First-principles data

## magnesium germanium nitride (MgGeN2) (space group P3m1)
GW (G0W0 from PBE) results
computed band gap: 1.29 eV
lab value: MgGeN2 (Pna21): band gap = 4.28 eV (film, optical transmittance)

## zinc blende ZnO
HSE06@PBE results
computed band gap: 2.44 eV
lab value: band gap = 3.27 eV (zinc blende)

## hexagonal diamond elemental silicon, at 4 GPa
GW (G0W0 from PBE) results
computed band gap: 0.81 eV
lab value: Si (4-layer polytype, P63/mmc) at ambient pressure: band gap = 1.2 eV (optical transmission)

## hexagonal zinc(II) sulfide
mBJ results
computed band gap: 3.89 eV
lab value: band gap = 3.91 eV (2H, 2 K, gap at Gamma)

## magnesia (MgO), -3.6% biaxial strain in the (111) plane, other dimensions held
GGA-PBE results
computed band gap: 4.79 eV
lab value: unstrained MgO (Fm-3m): band gap = 7.7 eV (direct, optical)

## B2NP (space group P3m1)
GW (G0W0 from PBE) results
computed band gap: 1.16 eV

## Ru2Pt (space group P-3m1)
rev-vdW-DF2 results
computed band gap: 0.00 eV

## zinc blende SiGe
GW (G0W0 from PBEsol) results
computed band gap: 0.99 eV
lab value: Si0.5Ge0.5 (alloy, amorphous): optical gap = 1.43 eV (film, hydrogenated a-Si,Ge:H, about 50 at.% Ge, magnetron sputtered, Tauc plot)